DFT results

r²SCAN predicts that tetragonal CuZn<sub>2</sub>MnS<sub>4</sub> (I-42m, #121) (300 K) (remark: metallic, and in good metals electrons carry most of the heat; the lattice part leaves out scattering by electrons, so may be too high) has a lattice thermal conductivity κ<sub>L</sub> in the a direction of 15 W/mK, a lattice thermal conductivity κ<sub>l</sub> in the b direction of 15 W/mK and a κ<sub>lat</sub> (c axis) of 16 W/mK.
r²SCAN gives orthorhombic Y<sub>2</sub>BiIrO<sub>8</sub> (Cmmm, #65) (300 K) a lattice thermal conductivity κ<sub>L</sub> in the a direction of 13 W/mK, a lattice thermal conductivity κ<sub>l</sub> in the b direction of 9.4 W/mK and a κ<sub>lat</sub> (c axis) of 19 W/mK.
r²SCAN predicts that tetragonal Ba<sub>3</sub>Sc<sub>2</sub>O<sub>6</sub> (I4/mmm, #139) (300 K) has a lattice heat conductivity of 4.5 W/mK, a lattice thermal conductivity κ<sub>pure</sub> of isotopically pure material of 4.5 W/mK, a κ<sub>ph</sub> with boundary scattering for 100 nm grains of 3.3 W/mK, a thermal diffusivity due to phonons of 2.1 mm²/s, a constant-volume heat capacity of 2.10 MJ/(m³ K) and a heat-capacity-weighted mean anharmonic linewidth relative to frequency (%) of 2.6.
r2SCAN+rVV10 predicts that tetragonal Sr<sub>4</sub>SnS<sub>5</sub> (I4, #79) (300 K) has a lattice heat conductivity of 2.3 W/mK, a lattice thermal conductivity κ<sub>pure</sub> of isotopically pure material of 2.3 W/mK, a κ<sub>ph</sub> with boundary scattering for 100 nm grains of 1.6 W/mK, a thermal diffusivity due to phonons of 1.6 mm²/s, a constant-volume heat capacity of 1.46 MJ/(m³ K) and a heat-capacity-weighted mean anharmonic linewidth relative to frequency (%) of 4.0.
r²SCAN gives tetragonal Al<sub>2</sub>SiSe (I-42d, #122) (600 K) a lattice heat conductivity of 8.2 W/mK, a lattice thermal conductivity κ<sub>pure</sub> of isotopically pure material of 8.4 W/mK, a κ<sub>ph</sub> with boundary scattering for 100 nm grains of 5.0 W/mK, a thermal diffusivity due to phonons of 4.8 mm²/s, a constant-volume heat capacity of 1.70 MJ/(m³ K) and a heat-capacity-weighted mean anharmonic linewidth relative to frequency (%) of 1.9.
r2SCAN+rVV10 gives orthorhombic Rb<sub>2</sub>MgTe<sub>2</sub> (Ibam, #72) (300 K) a lattice heat conductivity of 0.79 W/mK, a lattice thermal conductivity κ<sub>pure</sub> of isotopically pure material of 0.80 W/mK, a κ<sub>ph</sub> with boundary scattering for 100 nm grains of 0.64 W/mK, a thermal diffusivity due to phonons of 0.79 mm²/s, a constant-volume heat capacity of 1.00 MJ/(m³ K) and a heat-capacity-weighted mean anharmonic linewidth relative to frequency (%) of 3.0.
Measurements on GaN (P63mc) find a thermal conductivity of 210 W/(m K) (hexagonal). r²SCAN predicts that GaN (300 K) has a lattice heat conductivity of 230 W/mK, a lattice thermal conductivity κ<sub>pure</sub> of isotopically pure material of 320 W/mK, a κ<sub>ph</sub> with boundary scattering for 100 nm grains of 60 W/mK, a thermal diffusivity due to phonons of 91 mm²/s, a constant-volume heat capacity of 2.56 MJ/(m³ K) and a heat-capacity-weighted mean anharmonic linewidth relative to frequency (%) of 0.17.
r²SCAN gives orthorhombic SrCaPb (Pnma, #62) (300 K) a lattice thermal conductivity κ<sub>L</sub> in the a direction of 1.3 W/mK, a lattice thermal conductivity κ<sub>l</sub> in the b direction of 1.6 W/mK and a κ<sub>lat</sub> (c axis) of 1.3 W/mK.
r2SCAN+rVV10 gives tetragonal In<sub>2</sub>AlSb<sub>3</sub> (I-4m2, #119) (600 K) a lattice thermal conductivity κ<sub>L</sub> in the a direction of 5.6 W/mK, a lattice thermal conductivity κ<sub>l</sub> in the b direction of 5.6 W/mK and a κ<sub>lat</sub> (c axis) of 3.4 W/mK.
r2SCAN+U gives mullite-type GdMn<sub>2</sub>O<sub>5</sub> (300 K) a lattice heat conductivity of 11 W/mK, a lattice thermal conductivity κ<sub>pure</sub> of isotopically pure material of 12 W/mK, a κ<sub>ph</sub> with boundary scattering for 100 nm grains of 5.9 W/mK, a thermal diffusivity due to phonons of 4.1 mm²/s, a constant-volume heat capacity of 2.75 MJ/(m³ K) and a heat-capacity-weighted mean anharmonic linewidth relative to frequency (%) of 1.0.
r2SCAN+rVV10 gives rhombohedral CaYAsSe (R3m, #160) (600 K) a lattice thermal conductivity κ<sub>L</sub> in the a direction of 4.9 W/mK, a lattice thermal conductivity κ<sub>l</sub> in the b direction of 4.9 W/mK and a κ<sub>lat</sub> (c axis) of 3.3 W/mK.
r2SCAN+U predicts that monoclinic NbV<sub>3</sub>O<sub>8</sub> (Cm, #8) (300 K) has a lattice heat conductivity of 6.4 W/mK, a lattice thermal conductivity κ<sub>pure</sub> of isotopically pure material of 6.4 W/mK, a κ<sub>ph</sub> with boundary scattering for 100 nm grains of 4.3 W/mK, a thermal diffusivity due to phonons of 2.5 mm²/s, a constant-volume heat capacity of 2.53 MJ/(m³ K) and a heat-capacity-weighted mean anharmonic linewidth relative to frequency (%) of 2.1.
r2SCAN+rVV10 predicts that KPrSiS4 (P21) (at 300 K) has a lattice thermal conductivity κ<sub>L</sub> in the a direction of 1.0 W/mK, a lattice thermal conductivity κ<sub>l</sub> in the b direction of 1.2 W/mK and a κ<sub>lat</sub> (c axis) of 0.70 W/mK.
Measurements on PbTiO3 (P4mm) find a thermal conductivity of 5.03 W/(m K) (300 K). r²SCAN gives tetragonal PbTiO3 (P4mm) (at 300 K) a lattice heat conductivity of 5.7 W/mK, a lattice thermal conductivity κ<sub>pure</sub> of isotopically pure material of 5.7 W/mK, a κ<sub>ph</sub> with boundary scattering for 100 nm grains of 4.1 W/mK, a thermal diffusivity due to phonons of 2.3 mm²/s, a constant-volume heat capacity of 2.53 MJ/(m³ K) and a heat-capacity-weighted mean anharmonic linewidth relative to frequency (%) of 3.5.
r²SCAN gives orthorhombic Zr<sub>3</sub>WN<sub>6</sub> (Cmc2<sub>1</sub>, #36) (300 K) a lattice thermal conductivity κ<sub>L</sub> in the a direction of 7.1 W/mK, a lattice thermal conductivity κ<sub>l</sub> in the b direction of 4.6 W/mK and a κ<sub>lat</sub> (c axis) of 7.7 W/mK.
r2SCAN+rVV10 gives Cd2TeS (I-42d) (at 300 K) a lattice heat conductivity of 3.8 W/mK, a lattice thermal conductivity κ<sub>pure</sub> of isotopically pure material of 3.8 W/mK, a κ<sub>ph</sub> with boundary scattering for 100 nm grains of 1.8 W/mK, a thermal diffusivity due to phonons of 2.8 mm²/s, a constant-volume heat capacity of 1.34 MJ/(m³ K) and a heat-capacity-weighted mean anharmonic linewidth relative to frequency (%) of 1.9.